Computed values

crystal; symmetry; system; theory; remark; result; measured
HfPtS4; P2/m; -; optB88-vdW; -; reciprocal of the direction-averaged inverse hole effective mass 0.588 m0; -
ordered PdGe₀.₅Si₀.₅; P2₁/m, No. 11; -; DFT (PBE); doubtful: it includes the strain energy of another functional's geometry; E_f -0.46 eV/atom; -
Co2ZnO3; C2/m; spins ferromagnetic; DFT (PBEsol); -; "DOS near E_F (about ±0.4 eV) 0.689 states/eV per atom; spin polarization ratio near the Fermi energy -83.55 %; max. atomic spin moment m_s 2.526 μ_B"; -
CuInAsCl; I2₁2₁2₁, No. 24; -; PET-MAD-S 1.6 (machine-learned potential); -; E_f -0.38 eV/atom; -
Ni₅In₄Sn; Cm, No. 8; -; DFT (PBEsol); -; volume per atom 16.2 A^3/atom; -
Cd₂Ge; Fm3̄m, No. 225; -; DFT-LDA; without LO-TO splitting; highest phonon wavenumber at q = 0 (without LO–TO splitting) 135 1/cm; -
V3B4; Immm; +0.8% biaxial strain in the (001) plane; DFT (PBEsol); -; volume per atom 8.5 A^3/atom; unstrained V3B4 (Immm): volume 8.52 Å³/atom (diffraction)
ordered Hf₀.₅Ti₀.₅Si; Pmc2₁, No. 26; biaxially strained by +0.75% in the (001) plane; DFT (PBE); -; "first-shell Ti bond distance (max.) 2.810 Å; ε_⊥ (normal to the (001) plane) -0.638 %"; -
WNb₆; Fmmm, No. 69; -; DFT-LDA; -; DOS near E_F (about ±0.2 eV) 1.184 states/eV per atom; -
ordered Ga₀.₅Al₀.₅N; P3m1, No. 156; -; r2SCAN meta-GGA; -; volume per atom 10.9 A^3/atom; -
CoNi₂O₃; P3̄m1, No. 164; -; DFT (PBE); -; max. atomic spin moment m_s 2.544 μ_B; -
K₄AgAlSn₂; C2/m, No. 12; -; PET-OMAD-S (machine-learned potential); -; volume per atom 34.3 A^3/atom; -